DFT results

formula; symmetry; theory; result; measured
La2MnTiO6; #14; r2SCAN+U; "volumetric mass density 6.19 g/cm³; ΔE vs. competing phases -24 meV/atom"; -
orthorhombic IrSi; -; r2SCAN meta-GGA; ΔE_f -0.73 eV/atom; formation enthalpy = -134 kJ/mol (298 K)
Cs2CeCl6; Fm-3m; r2SCAN meta-GGA; "volumetric mass density 3.35 g/cm³; ΔE vs. competing phases 5 meV/atom; E_coh per atom 3.82 eV/atom"; -
Sc2Ir6C; #225; r2SCAN meta-GGA; net magnetization 0.00 μB per atom; -
YNb2O5N; Pnma; HSE06 hybrid DFT; calculated band-gap energy 3.36 eV; -
BaCuN; #15; r2SCAN meta-GGA; cell volume per atom 20.6 Å3/atom; volume = 20.67 Å³/atom (diffraction)
FeB-type LaSi; -; r2SCAN meta-GGA; "volumetric mass density 5.35 g/cm³; ΔE vs. competing phases -28 meV/atom; E_coh per atom 5.10 eV/atom; D(E_F) 0.70 per eV per atom"; density = 5.43 g/cm³ (X-ray)
Na3Ni2SbO6; #12; r2SCAN+U; ΔE_f -1.73 eV/atom; -